First-principles data

compound  symmetry  system  theory  remark  mean atomic volume [A^3/atom]  lab value
Al₄Au₃AgO₈  R-3m  -  AM05  -  11  -
C₁₄H₈O₂  P2₁/c  -  PET-OMAD-S+D3(BJ) (machine-learned potential)  -  10  volume = 9.75 Å³/atom (162 K, diffraction)
Se  C2/m  at 8 GPa  rVV10  doubtful: the k-mesh, or the interpolation on it, may be too coarse  22  Se (P21/c) at ambient pressure: volume = 30.13 Å³/atom (diffraction)
AgYTe₂  P-3m1  -  r²SCAN  -  29  -